Calculations on ZrMnAs (space group F-43m) with DFT (r2SCAN) yield an atomic volume of 18.2 Å^3/atom.
With DFT (r2SCAN), we obtain for Ca2InNbO6 (space group P21/c) an atomic volume of 12.5 Å^3/atom. Experiment gives it a volume of 12.52 Å³/atom (diffraction).
Calculations on Mo2Tc3Ag3Zn4 (space group P4/mmm) with DFT (r2SCAN) yield an atomic volume of 15.2 Å^3/atom.
With DFT (r2SCAN), we obtain for Ac3CuSnO7 (space group P63) an atomic volume of 16.3 Å^3/atom.